formula & space group & case & theory & computed energy gap [eV] & experiment \\
\hline
Nb3TiC2Ge2 & P3m1, trigonal & (11-20) facet, thickness t = 6.3 Å & HSE12s & 0.00 & - \\
CaY2Se4 & Imma, orthorhombic & - & DFT-HSE06 & 1.93 & - \\
BaSnCuSe3 & - & slab cut parallel to the (001) plane, thickness ≈ 9 Å, indices referred to the ordered cell, Te substituted for the outermost Se & DFT-HSE06 & 0.00 & - \\
InAl4Sb5 & I-4m2, tetragonal & (100) facet, thickness t = 4.4 Å & HISS+SOC & 1.97 & - \\
RbCdGeAs2 & P-1, triclinic & - & DFT-HSE06 & 1.35 & - \\
YBr3 & R-3 & sheet, 4 layers & r2SCAN+D3(BJ)-ATM & 4.40 & - \\
Sc4Ge2O & I4/mmm, tetragonal & (100) facet, thickness t = 6.2 Å & DFT-HSE06 & 0.00 & - \\
CsYSnCl6 & P312 & (11-20) surface, 3.6 Å film & HSE12s & 3.94 & - \\
Mo5Ir4Ni & P4/mmm & (101) surface, 10.8 Å film & DFT-HSE06 & 0.00 & - \\
BaPd2Sb2 & P4/nmm, tetragonal & - & DFT-HSE06 & 0.00 & - \\
Sc5S2 & C2/c & - & HISS & 0.00 & - \\
MgPbSSe & P-6m2, hexagonal & - & HISS & 1.36 & - \\
TiRh5Ga4 & P4/mmm, tetragonal & (110) facet, thickness t = 8.3 Å & HISS & 0.00 & - \\
La2WN4 & Fddd, orthorhombic & (001) facet, thickness t = 6.6 Å & DFT-r2SCAN & 1.66 & - \\
NbSe2Cl2 & P-1, triclinic & - & HSE12 & 2.28 & - \\
Zr5NO2 & - & slab cut parallel to the (110) plane, thickness ≈ 10 Å, indices referred to the ordered cell, S substituted for the outermost O & DFT-HSE06 & 0.00 & - \\
PdAg2F5 & C2/c, monoclinic & - & BLYP & 0.00 & - \\
Rh2CoRu5Ni4 & Cm, monoclinic & - & HSEsol & 0.00 & - \\
InTaO4 & Cmmm, orthorhombic & - & DFT-r2SCAN & 3.05 & - \\
NaOsO3 & Pnma, orthorhombic & (100) facet, thickness t = 10.7 Å & HSEsol+SOC & 0.00 & bulk NaOsO3 (Pnma): band gap = 0.1 eV (extrapolated to 0 K, by optical conductivity) \\
Ru5Rh & P-6m2, hexagonal & (11-20) facet, thickness t = 8.1 Å & DFT-PBEsol & 0.00 & - \\
Sc4AsTe4 & I4/m, tetragonal & - & r2SCAN+SOC & 0.00 & - \\
HgAlSCl & P3m1, trigonal & - & GW (G₀W₀@r2SCAN) & 3.21 & - \\
HfNb2Se6 & C2/m, monoclinic & freestanding sheet, 2 monolayers & HISS & 0.00 & - \\
La4HfAs5 & I4, tetragonal & - & TASK & 0.00 & - \\
VSn2 & P6422, hexagonal & (0001) facet, thickness t = 12.1 Å & PBEsol+DMFT & 0.00 & - \\
TaPd8 & I4/mmm, tetragonal & (100) facet, thickness t = 16.5 Å & DFT-HSE06 & 0.00 & - \\
Cd2HgTe3 & Pmn21, orthorhombic & (100) facet, thickness t = 6.9 Å & DFT-PBEsol & 1.23 & - \\
SrNi4P2 & P42/mnm, tetragonal & (001) facet, thickness t = 8.7 Å & vdW-DF-cx & 0.00 & - \\
Zn6Se5Te & P31m, trigonal & (10-10) facet, thickness t = 12.1 Å & DFT-HSE06 & 2.80 & - \\
TiNiCu2 & - & slab cut parallel to the (001) plane, film thickness ca. 10 Å, Miller indices {001} in the underlying tetragonal lattice, Al substitution at the outermost Cu positions & DFT-r2SCAN & 0.00 & - \\
HgTl2SnI4 & C2/m & (010) surface, 7.0 Å film & DFT-r2SCAN & 1.60 & - \\